DFT results

r2SCAN run on cristobalite-type BPO4 [I-4], +0.5% biaxial strain in the (001) plane finished: cell length a = 4.376 Å, c lattice constant = 6.643 Å, density = 2.762 g cm⁻³, mean NN distance = 1.475 Å, shortest bond length from O to its first coordination sphere = 1.464 Å, out-of-plane strain ε⊥ for the (001) orientation = -0.277 %; vs measured: unstrained BPO4 (high-cristobalite type, I-4): a = 4.332, c = 6.64 Å (X-ray diffraction), density = 2.76 g/cm³ (flotation)
r2SCAN+D3(BJ) run on B2NP [Cm] finished: cell length a = 5.739 Å, lattice parameter b = 2.758 Å, c lattice constant = 4.951 Å, density = 2.882 g cm⁻³, mean NN distance = 1.612 Å, lattice parameter β (conventional cell) = 101.7 degrees
PBEsol run on LiRuGa2 [No. 225] finished: cell length a = 5.983 Å, density = 7.676 g cm⁻³, mean NN distance = 2.591 Å; vs measured: a = 6.077 Å (diffraction)
r2SCAN run on NaNCO [R3m], -0.75% biaxial strain in the (0001) plane finished: cell length a = 3.534 Å, c lattice constant = 15.12 Å, density = 1.979 g cm⁻³, mean NN distance = 1.502 Å, shortest bond length from N to its first coordination sphere = 1.185 Å, longest N–X distance (X = first-shell neighbor) = 1.185 Å; vs measured: unstrained NaNCO (F5_1 type, R3m): density = 1.937 g/cm³; unstrained NaNCO (R3m): a = 3.576, c = 15.1 Å